DFT results

When monoclinic Tl2Ga2SbBi3 [Pm, No. 6] (under biaxial strain of -1.2% in the (001) plane) is calculated with DFT-PBEsol, the volume is 28 Å³ per atom. We ran DFT-PBEsol on hexagonal-diamond Ge [P63/mmc] and found that its volume is 23 Å³ per atom. Experimentally, Ge (Fd-3m) has a volume of 22.63 Å³/atom (298 K, diffraction). We ran DFT-PBE on orthorhombic Sr3P4 [Fdd2, No. 43] and found that its volume is 27 Å³ per atom. When it is measured, the volume is 25.90 Å³/atom (diffraction). We ran PET-OMat-S (machine-learned potential) on L21 ScPd2In and found that its volume is 18 Å³ per atom. We ran DFT-PBEsol on orthorhombic TaIrV [Pnma, No. 62] and found that its volume is 15 Å³ per atom. We ran MACE-MPA-0 (machine-learned potential) on trigonal Sn2Ge5Pb [P3m1, No. 156] and found that its volume is 28 Å³ per atom. When tetragonal Pb2ZrTiO6 [P4mm, No. 99] is calculated with CHGNet 0.3.0 (machine-learned potential), the volume is 15 Å³ per atom. When C15 LuFe2 [Fd-3m, No. 227] (AFM, alternating (001) planes) is calculated with DFT-PBE, the volume is 15 Å³ per atom. When tetragonal MgCuNCl [I-4m2, No. 119] is calculated with DFT-PBE, the volume is 14 Å³ per atom. We ran DFT-PBE on rhombohedral Ti2CO [R-3m, No. 166] (under biaxial strain of -2% in the (11-20) plane) and found that its volume is 10 Å³ per atom. When defect chalcopyrite ZnGa2S4 [I-4, No. 82] is calculated with DFT-r2SCAN, the volume is 21 Å³ per atom. We ran PET-OMAD-S (machine-learned potential) on HgIn5 [P-6m2] and found that its volume is 25 Å³ per atom. When monoclinic CoPdNi2 [C2/m, No. 12] (-1% axial strain in the [100] direction) is calculated with DFT-PBE, the volume is 12 Å³ per atom. When rhombohedral ordered CoGe0.25Si0.75 [R3, No. 146] is calculated with DFT-r2SCAN, the volume is 11 Å³ per atom. We ran DFT-PBEsol on monoclinic ordered W0.875Mo0.125 [C2/m, No. 12] (under biaxial strain of -1.2% in the (001) plane) and found that its volume is 15 Å³ per atom. When orthorhombic ordered Sc0.75In0.25N [Fmmm, No. 69] is calculated with DFT-PBE, the volume is 12 Å³ per atom. We ran DFT-PBEsol on smithsonite (ZnCO3) (under biaxial strain of -1.5% in the (10-10) plane) and found that its volume is 9 Å³ per atom. When unstrained ZnCO3 (R-3c) is measured, the volume is 9.39 Å³/atom (diffraction). When GeSi2 [I-4m2] (-2% uniaxial strain along [001]) is calculated with Tersoff (force field), the volume is 21 Å³ per atom. We ran PET-MAD-S 1.6 (machine-learned potential) on CuAl [Pm-3m] and found that its volume is 13 Å³ per atom. As measured, CuAl (C2/m) has a volume of 14.03 Å³/atom (diffraction). We ran EAM (force field) on orthorhombic Fe3Pt4Ni5 [Pmmm, No. 47] and found that its volume is 12 Å³ per atom. When orthorhombic SnO2 [C2221, No. 20] is calculated with DFT-PBE, the volume is 24 Å³ per atom. Experimentally, SnO2 (P42/mnm) has a volume of 11.91 Å³/atom (diffraction). When B4SbP3 [P-43m] (+2% biaxial strain in the (110) plane) is calculated with GFN1-xTB (tight binding), the volume is 13 Å³ per atom. When monoclinic Sc2GeSiO7 [Cm, No. 8] is calculated with PET-MAD-S 1.6 (machine-learned potential), the volume is 12 Å³ per atom. When trigonal TaMoS4 [P-3m1, No. 164] is calculated with PBE+D3(BJ), the volume is 18 Å³ per atom. We ran DFT-r2SCAN on alpha-quartz SiO2 [P3221, No. 154] and found that its volume is 13 Å³ per atom. Experiment gives it a volume of 12.54 Å³/atom (diffraction). We ran PET-OMAD-S (machine-learned potential) on rutile VO2 [P42/mnm, No. 136] (pressure: 2.5 GPa) and found that its volume is 9 Å³ per atom. In experiments on VO2 (P42/mnm) at ambient pressure, the volume is 9.77 Å³/atom (diffraction). When orthorhombic HfSiO4 [Cmmm, No. 65] is calculated with DFT (LDA), the volume is 10 Å³ per atom. Experimentally, HfSiO4 (I41/amd) has a volume of 10.73 Å³/atom (diffraction). When rhombohedral Ti4HfCN4 [R3m, No. 160] is calculated with GFN1-xTB (tight binding), the volume is 10 Å³ per atom. We ran DFT-PBE on monoclinic GeSi2N4 [Cc, No. 9] (+0.5% axial strain in the [010] direction) and found that its volume is 10 Å³ per atom. When hexagonal RuSe2 [P63/mmc, No. 194] is calculated with PBE+rVV10L, the volume is 20 Å³ per atom. When RuSe2 (Pa-3) is measured, the volume is 17.42 Å³/atom (diffraction). When trigonal ordered Ga0.5Al0.5Bi [P3m1, No. 156] is calculated with PET-OMAD-S (machine-learned potential), the volume is 32 Å³ per atom. We ran DFT-PBEsol on orthorhombic BaSrHfTiO6 [Pmmm, No. 47] (-3% axial strain in the [001] direction) and found that its volume is 13 Å³ per atom.